Computed values

We ran GFN1-xTB (tight binding) on trigonal Ga4PAs2Sb in P3m1 and found that its bulk modulus K is 59 GPa. When cubic MgEu in Pm-3m (-3% uniaxial strain along [001], other dimensions held) is calculated with DFT-PBE, the mean magnitude of the group velocity on the Fermi surface is 2.267 10⁵ m/s, the highest spin magnetic moment among all atomic sites is 6.604 μ_B, the strain-induced change in total energy is 3.976 meV per atom and the uniaxial stress σ (positive in tension) is -1.055 GPa. We ran DFT-PBEsol on an atomically thin sheet of MnFeF4 (remark: doubtful) and found that its highest spin magnetic moment among all atomic sites is 4.155 μ_B. We ran HSE06@PBE on rhombohedral RbLuS2 in R-3m and found that its calculated min. direct gap is 4.168 eV. We ran DFT-PBE on a sheet of BiSbSe3 and found that its CBM depth below vacuum is 4.86 eV. When tetragonal Ba2ZrTiO6 in P4/mmm (+2% uniaxial strain along [110]) is calculated with DFT-PBEsol, the strain-induced change in total energy is 4.216 meV per atom and the uniaxial stress σ (positive in tension) is 5.029 GPa. When orthorhombic ZrSnO4 in Cmmm (on the lattice of GeSnO4) is calculated with SevenNet-l3i5 (machine-learned potential), the lowest optical phonon frequency at Γ (imaginary shown as negative) is -156.8 1/cm. We ran DFT-PBEsol on C40 TaSi2 in P6422 (-1.5% uniaxial strain along [1-100]) and found that its atomic volume is 14.2 Å3/atom. Measurements on unstrained TaSi2 (P6422) find a volume of 14.47 Å³/atom (diffraction). We ran PW91 on trigonal trimagnesium diphosphide (Mg3P2) in P-3m1 and found that its elastic constant C13 is 31.47 GPa, its elastic constant C33 is 99.51 GPa, its elastic constant C44 is 31.31 GPa, its Poisson's ratio ν_H in the Hill approximation is 0.299, its longitudinal sound velocity v_l (polycrystalline) is 6.607 km/s and its polycrystalline transverse sound velocity is 3.535 km/s. We ran RPBE on WMo3O8 in Cmmm and found that its density of states N(E) averaged over approximately E_F ± 0.4 eV is 0.326 states/eV per atom. When orthorhombic In3Au2AlSb6 in C222 is calculated with SevenNet-0 (machine-learned potential), the ΔE_f is -0.09 eV atom⁻¹. We ran GFN1-xTB (tight binding) on orthorhombic HfZrTi2S8 in Cmm2 (+1% biaxial strain in the (001) plane) (remark: doubtful: the gap is so narrow that the bands may be inverted) and found that its average electron effective mass is 2.90 m_0.